Crystal & Space group & System & Method & Remark & Result & expt. \\
\hline
monoclinic O$_8$SiSn$_3$ & P2 & - & PBEsol & - & mean atomic volume 10.8 Å^3/atom & - \\
GeSi5N8 & I-4 & neutral N vacancy (next to 3 Si), 28-atom cell, from the pure elements & AM05 & doubtful: it includes the strain energy of another functional's geometry & formation enthalpy 5.37 eV & - \\
rhombohedral MgTe$_2$Zn (11$\bar{2}$0) surface & R3m & 4.4-Å-thick slab & r2SCAN & - & E$_{surf}$ 0.28 J/m^2 & - \\
orthorhombic N$_5$Ti$_4$V (001) surface & Immm & 7.4-Å-thick slab & r2SCAN & - & average DOS within approximately ±0.2 eV of the Fermi level 0.672 states/eV per atom & - \\
tetragonal O$_2$Sn & I$\bar{4}$2d & neutral H at an interstitial site (H$_{\mathrm{i}}$), 24-atom host supercell & PBE & - & theoretical largest spacing between adjacent energy levels near the Fermi level 2.063 eV; theoretical energy gap between occupied and unoccupied states 0.000 eV & undoped O2Sn (rutile, P42/mnm): band gap 3.8 eV (powder, UV-vis-NIR diffuse reflectance) \\
Ba2ZnMoO6 & Fm-3m & (110) surface, 11.6 Å film & PBE & - & ionisation energy 5.44 eV & - \\
SnGe3S2Se6 & - & sheet & PBE & doubtful: it includes the strain energy of another functional's geometry & alloy formation energy referenced to the corresponding Sn$_2$SSe$_3$ and Ge$_2$SSe$_3$ sheets 12.17 meV/atom & - \\
MgCd2ZnS4 & P3m1 & (11-20) surface, 8.0 Å film & PBEsol & - & ⟨d$_{NN}$⟩ 2.376 Å; height difference between the highest and lowest nuclei in the film 6.561 Å; shortest nearest-neighbor distance 2.244 Å & - \\